Calculated properties

With GW (G0W0 from r²SCAN), we obtain for N at the O position (N_O) (site 1 of 3) in strontium metaniobate (C2/m, #12) (1 in 18) (remark: doubtful) a computed max. energy gap near EF of 2.420 eV. Experiment gives undoped SrNb2O6 (P21/c) a band gap of 4.18 eV (powder, UV-vis diffuse reflectance absorption edge). Calculations on a neutral Ga vacancy (V_Ga) (site 5 of 6) in Ga6P3As2Sb (Cm, #8) (36-atom cell, from the pure elements) with PET-OMat-S (machine-learned potential) yield a defect formation enthalpy ΔHf of 2.72 eV. With DFT-PBEsol, we obtain for a neutral Ga vacancy (V_Ga) (12-fold site) in AgGa4Al3 (P-1, #2) (32-atom cell, from the pure elements) (remark: doubtful: the cells may differ in a second way, such as a distortion that only some of them made, so their differences needn't come from the stated change) a defect formation enthalpy ΔHf of 0.32 eV. Calculations on Ti at the Y position (Ti_Y) in YCuW2O8 (P2/c, #13) (1 in 4) with HISS yield a computed max. energy gap near EF of 2.931 eV, a computed energy separation between the highest filled and lowest empty states of 2.931 eV, a total spin moment per cell of 1 μ_B and a largest single-site spin moment (m_max) of 0.789 μ_B.